DFT results

Formula  Space group  Method  Calculated band gap [eV]  lab value
MgNiGe2O6  C2/c  hybrid DFT (HSE06)  3.81  -
GeS  Cmcm  hybrid DFT (HSE06)  0.60  GeS (phase not stated): band gap = 1.65 eV (direct)
Y3Si5ON9  Pbcm  hybrid DFT (HSE06)  3.82  band gap = 4.0 eV (powder)
PbMg2O4  Fd-3m  hybrid DFT (HSE06)  2.12  -
CsMg4P3  P4/mmm  hybrid DFT (HSE06)  2.06  -
YMoF6  R-3  r2SCAN+U  5.02  -
Sr2Cu2ZrSe5  C2/m  DD-RSH-CAM with spin-orbit coupling  0.72  -
Sc2SiCl2  R-3m  hybrid DFT (HSE06)  0.00  -
NaMgSb  P4/nmm  DFT (r2SCAN)  1.50  -
K2Te  Fm-3m  hybrid DFT (HSE06)  3.00  -
ZnAlSbTe  Pmn21  r2SCAN+rVV10  1.81  -
MgGa2Te4  I-4  hybrid DFT (HSE06)  2.17  -